Computed values

At the HSE06+D3 level, rhombohedral InSb3Se6 (R3m) shows an E_f of -0.36 eV/atom.
At the DFT-HSE06 level, orthorhombic Sr2Si (Pnma) shows a volume per atom of 33.4 Å3/atom. Experimentally, it has a volume of 33.35 Å³/atom (diffraction).
At the DFT-r2SCAN level, tetragonal GdNbRu2 (P4/mmm) shows a calculated Eg of 0.00 eV.
At the r²SCAN+rVV10 level, triclinic Cs2PSe5 (P-1) shows a net magnetization of 0.00 μB/atom.
At the DFT-r2SCAN level, Zr6NiSb2 (P-62m) shows an E_f of -0.65 eV/atom.
According to phonons at Γ and the response to a field (r²SCAN+rVV10), Li5InS4 (Pmmn) has a low-frequency dielectric constant used as input to AMSET of 8.4 and an effective PO phonon energy ħω_PO of 44 meV.
At the DFT-PBEsol level, tetragonal In5Bi3 (I4/mcm) shows a shear modulus of 7 GPa and a Young's modulus of elasticity of 21 GPa.
At the DFT-HSE06 level, orthorhombic Cs2MnSnTe4 (Fddd) shows a calculated Eg of 1.67 eV.
At the DFT-r2SCAN level, orthorhombic BaPdGe2 (Pmmn) shows a hyperbolic window width ΔE of 0.60 eV, a chroma in the L*a*b* color space of 1, a lightness L* of 70, a CIELAB a* of 0.00, a b* (yellowness/blueness) of 1 and a lowest plasma energy Ep over electric-field directions of 1.24 eV.
According to phonons at Γ and the response to a field (r²SCAN+D4), tetradymite-type Bi2Te2Se (R-3m) has a low-frequency dielectric constant used as input to AMSET of 60.2 and an effective PO phonon energy ħω_PO of 18 meV.
According to DFT-r2SCAN, NaNb3O8 (Pmmn) has a net magnetization of 0.00 μB/atom.
At the r²SCAN+rVV10 level, tetragonal SrCo2Ge2 (I4/mmm) shows a crystal density of 6.74 g cm⁻³, a decomposition energy (negative if stable) of -9 meV/atom, a cohesion energy of 4.37 eV/atom and an electronic DOS g(EF) of 0.36 per eV per atom.
At the DFT-r2SCAN level, a (0001)-oriented surface of epsilon carbide (Fe3C) shows a surface energy of 2.52 J m⁻².
According to Boltzmann equation in r²SCAN, with Ge's mass set to 28.1, chalcopyrite-type ZnGeP2 (temperature: 300, mass of: Ge, mass: 28.1) has a Tr(κph)/3 at T = 300 K from the phonon Boltzmann equation at the r2SCAN level, with one atomic species assigned a different mass of 28.97 W/m-K, a largest principal value of the r2SCAN BTE lattice thermal conductivity tensor at 300 K with the mass of one element artificially altered of 29.90 W/m-K, a κ_lat along the lowest-conductivity axis (T = 300 K, BTE, r²SCAN, mass of one atomic species changed) of 28.51 W/m-K, a r2SCAN-BTE phonon thermal conductivity anisotropy factor (highest/lowest direction) at 300 K after changing the atomic mass of one element of 1.05, a r2SCAN BTE isotope-pure κph at T = 300 K, averaged over directions, with one element assigned a different mass of 29.90 W/m-K and an average phonon linewidth-to-frequency ratio at 300 K from the r2SCAN Boltzmann transport equation with the mass of one element modified of 0.70 %.
At the r²SCAN+rVV10 level, triclinic Li3Bi5(PO4)6 (P1) shows a crystal density of 5.44 g cm⁻³, a decomposition energy (negative if stable) of 54 meV/atom and a cohesion energy of 5.02 eV/atom.
At the Boltzmann equation in r²SCAN level, cubic In2Ge2O7 (Fd-3m) shows a fraction of the phonon thermal conductivity carried by interband tunneling at 300 K (r2SCAN BTE) of 34.21 %, an anisotropy factor κ_lat(max)/κ_lat(min) at T = 300 K from the BTE with the r2SCAN meta-GGA of 1.00, a smallest principal value of the lattice thermal conductivity tensor at 300 K from the Boltzmann transport equation with r²SCAN of 2.66 W/m-K, a r2SCAN BTE mode-averaged phonon linewidth normalized by frequency at 300 K of 5.81 % and a mean phonon thermal conductivity at 300 K calculated with the r2SCAN functional of 2.66 W/m-K.
According to Boltzmann equation in r²SCAN, orthorhombic BaCuScS3 (Cmcm) has a wave-like tunneling fraction of the lattice thermal conductivity at 300 K calculated with r2SCAN of 5.78 %, an anisotropy factor κ_lat(max)/κ_lat(min) at T = 300 K from the BTE with the r2SCAN meta-GGA of 1.82, a smallest principal value of the lattice thermal conductivity tensor at 300 K from the Boltzmann transport equation with r²SCAN of 2.37 W/m-K, a mean relative phonon linewidth at 300 K (r2SCAN) of 2.2 % and a directionally averaged lattice thermal conductivity κL at 300 K from the r2SCAN phonon BTE of 3.16 W/m-K.
According to DFT-r2SCAN, cubic Y2Co2O7 (Fd-3m) has an E_f of -2.38 eV/atom.
According to r²SCAN+rVV10, monoclinic Sr2Mg(BO3)2 (C2/m) has a crystal density of 4.29 g cm⁻³, a decomposition energy (negative if stable) of -35 meV/atom and a cohesion energy of 6.33 eV/atom.
According to ensemble Monte Carlo (on r²SCAN's valleys corrected by HSE06, with an input set by hand), orthorhombic SrGa2S4 (Cccm) (bands: hse06, direction: fastest, kelvin: 300, field: 100, length: 50, height: 0.02) (remark: with an input chosen by hand) has an electron peak velocity v_peak of 0.837 10⁷ cm/s, a field required for 90% of maximum electron velocity of 270 kV/cm, a (v_peak − vd(2E_peak))/v_peak for electrons of 12 %, a drift velocity of electrons in an electric field of 100 kV/cm of 0.44 10⁷ cm/s, an average carrier energy for electrons under a 100 kV/cm applied field of 0.063 eV and an electron v_avg from x = 0 to 50 nm under an applied field of 100 kV/cm of 0.43 10⁷ cm/s.
According to DFT-r2SCAN, orthorhombic Ti(SO4)2 (Pnma) has a net magnetization of 0.00 μB/atom.
At the DFT-r2SCAN level, monoclinic La2S3 (P21/m) shows a volume per atom of 27.4 Å3/atom. Experimentally, La2S3 (Pnma) has a volume of 25.78 Å³/atom (diffraction).
At the DFT-r2SCAN level, tetragonal VSBr (I-4m2) (remark: the magnetic order is undecided) shows a net magnetization of 0.00 μB/atom.
According to r²SCAN+U, orthorhombic Ba3Fe2O5 (Immm) has a phonon mean free path at 50% cumulative lattice thermal conductivity at 300 K (BTE, r2SCAN+U) of 21.0 nm and a four-phonon contribution to the total scattering rate of heat-carrying phonons at 300 K (BTE, r2SCAN+U) of 6.6 %.
According to DFT-r2SCAN, orthorhombic K2Zn6O7 (Pnnm) (NM calculation) has a volume per atom of 13.1 Å3/atom. Experimentally, K2Zn6O7 (P42nm) has a volume of 13.20 Å³/atom (diffraction).
At the DFT-r2SCAN level, the (011) surface of Nb3BeC (Cmcm) shows a work function φ of 3.87 eV.
According to HSE06, with r²SCAN's spin-orbit correction, YAlSe3 (Pm) has a calculated absorber energy bandgap (Eg) in the photodiode of 2.43 eV.
According to DFT-HSE06, monoclinic KSi6O2N7 (Cm) has an E_f of -1.50 eV/atom.
According to DFT-r2SCAN, cryolite-type Na3InF6 (010) has a surface energy of 0.50 J m⁻².
At the r²SCAN with independent particles and HSE06's gap level, orthorhombic In2O3 (Pbcn) shows a polarization anisotropy of the absorption onset of 0.05 eV, a high-frequency dielectric constant ε∞ in the independent-particle approximation of 4.22, a photovoltaic efficiency limit for an absorber thickness of 500 nm of 4.6 % and a linear absorption coefficient at a wavelength of 589 nm of 0.00 per μm. Experimentally, In2O3 (Ia-3) has an electronic permittivity of 3.95.
At the DFT-r2SCAN level, orthorhombic KTb2CuSe4 (Cmcm) shows a volume per atom of 25.8 Å3/atom.
According to DFT-r2SCAN, orthorhombic ZnTi6N4 (001) (Cmcm) has a surface energy of 2.18 J m⁻².